DFT results

Crystal	Symmetry	System	lab value	Theory	Remark	Result
TlVF₆	#166	-	-	MGGAC	-	calculated band gap 2.4 eV
Y₂PtAl	#38	on the lattice of La2PtAl	-	PBEsol	-	density of states within about 0.2 eV of the Fermi level 1.071 states/eV per atom; mean Fermi velocity 2.786 10⁵ m/s; Drude plasma energy (mean over directions) 3.274 eV; resistivity times mean free path, ρλ (mean over directions) 14.61 10⁻¹⁶ Ω m²
InGa₅Sb₆	#156	-2% biaxial strain in the (10-10) plane	-	HSE06	-	calculated band gap 0.2 eV
Sn₃Ge₃Se₂Te₄	#8	-	-	rev-vdW-DF2	doubtful: it includes the strain energy of another functional's geometry	energy of formation -0.2 eV/atom
NbOsBi	#216	on the lattice of NbOsSb	-	HSE06	-	calculated smallest direct gap 2.193 eV
Zr₂Cd	#194	on the lattice of Zr2In	-	r2SCAN	-	density of states within about 0.2 eV of the Fermi level 1.464 states/eV per atom; Drude plasma energy (mean over directions) 3.349 eV; Drude plasma energy (in the basal plane) 2.803 eV; Drude plasma energy (along c) 4.235 eV; resistivity times mean free path, ρλ (mean over directions) 12.10 10⁻¹⁶ Ω m²; resistivity times mean free path, ρλ (in the basal plane) 16.39 10⁻¹⁶ Ω m²
YScInN₃	#44	-	-	PBEsol	-	elastic Debye temperature 577.8 K
Ti₂SiO₆	#5	-	-	r2SCAN	-	density 2.502 g/cm³; mean distance to the nearest neighbour 1.705 Å; lattice constant a 9.005 Å; lattice constant b 5.538 Å; lattice constant c 5.852 Å; β of the conventional cell 91.37 °
VAu	#129	-	-	PBEsol	-	lowest optical phonon at the zone centre (negative if imaginary) 99.12 cm⁻¹
NaO₂Cl	#15	-0.5% uniaxial strain along [001]	-	r2SCAN+D3(BJ)	-	volume 14 Å³/atom
Ga2Al3N5	I4/mmm	at 8 GPa	Ga2Al3N5 (alloy, P63mc): band gap 5.0 eV (film, 10 K, band-edge photoluminescence peak)	WC	-	calculated smallest direct gap 3.066 eV
IrAgCu₂	#123	at 2.5 GPa	-	PBEsol	-	volume 13 Å³/atom
RbK₂ScCl₆	#148	+1.5% uniaxial strain along [11-20]	-	r2SCAN	-	lattice constant a 7.840 Å; lattice constant c 17.97 Å; density 2.170 g/cm³; mean distance to the nearest neighbour 2.700 Å; shortest distance from Cl to its first shell of neighbours 2.499 Å; longest distance from Cl to its first shell of neighbours 2.507 Å
H₂GaBr₅	#1	-	-	optB88-vdW	-	volume 27 Å³/atom
PrGaSe₂	#6	-	-	MACE-MPA-0 (machine-learned potential)	-	energy of formation -1.3 eV/atom
CsYO₂	#194	-	-	r2SCAN	-	lattice constant a 3.537 Å; lattice constant c 13.67 Å; density 5.691 g/cm³; mean distance to the nearest neighbour 2.516 Å
Pd₅PtGe₃	#38	-	-	LDA	-	volume 15 Å³/atom
ZrPt₂Se₃Te₃	#156	-	-	LDA	-	density of states within about 0.2 eV of the Fermi level 0.270 states/eV per atom
half-Heusler ZrIrAs	#216	-	-	r2SCAN	-	volume 19 Å³/atom
KCuSe	P-6m2	-	KCuSe (P63/mmc): volume 24.06 Å³/atom (diffraction)	SevenNet-l3i5 (machine-learned potential)	-	volume 25 Å³/atom
KRbI₂O₆	#6	-	-	r2SCAN	without LO-TO splitting	top optical phonon 800 cm-1
Ga₂InNAs₂	#44	-	-	PET-OMAD-S (machine-learned potential)	-	highest zone-centre vibration of the computed cell 576.5 cm⁻¹
MgCu₂SiS₃Se	#8	-	-	r2SCAN	-	mean electron mass 0.25 m_e
NbWMo₃	#63	-	-	optB86b-vdW	doubtful: it includes the strain energy of another functional's geometry	energy of formation -0.1 eV/atom